Calculated properties

SeZn, [001] axis strained by +3%, remaining dimensions unchanged by r2SCAN+D3(BJ)-ATM -> calculated bandgap 1.8 eV; vs experiment: unstrained SeZn (F-43m): band gap 2.82 eV
tetragonal Cs3I2N6Rb (P4) by rMS-RPBEl -> calculated bandgap 4.4 eV
MgAg2SnS4 (P-42m) by DSH -> calculated bandgap 2.2 eV
InS (Fmm2) by HSE06+D3 -> calculated bandgap 1.8 eV; vs experiment: InS (β, orthorhombic, Pnnm): band gap 2.07 eV (indirect)
monoclinic O3PdTe (P2_1/m), (001)-plane biaxial strain: -1% by mBJ -> calculated bandgap 1.0 eV
orthorhombic ordered Sn0.6Ge0.4 (Imm2) by DFT-r2SCAN -> calculated bandgap 0.0 eV
orthorhombic ordered In0.75Al0.25As (Pmm2) by DFT-HSE06 -> calculated bandgap 0.9 eV
RbIO3 (Pmn21), on the lattice of CsIO3 by PBE0-1/3+SOC -> calculated bandgap 5.9 eV; vs experiment: unstrained RbIO3 (R3m): optical gap 4.0 eV (at an unstated temperature)
trigonal AlF6NaRb2 (P-3m1) by DFT-r2SCAN -> calculated bandgap 7.1 eV
triclinic AlBeInSe3Te (P1) by rVV10 -> calculated bandgap 1.2 eV
orthorhombic Al4As4BSb (Imm2) by DFT (LDA) -> calculated bandgap 0.3 eV
ZrTi2Ni3Si3 (P3m1), on the lattice of ZrTi2Pt3Si3 by DFT (LDA) -> calculated bandgap 0.6 eV
tetragonal Br4CsH2K (I422) by r2SCANh -> calculated bandgap 5.7 eV
tetragonal AgCuHgPbTe4 (I-4) by DFT-PBEsol -> calculated bandgap 0.0 eV
monoclinic ordered PtSi0.75Ge0.25 (Pm), [001] axis strained by -3%, remaining dimensions unchanged by WC -> calculated bandgap 0.0 eV
trigonal Br2ClCs3 (P-3m1) by DFT-HSE06 -> calculated bandgap 5.6 eV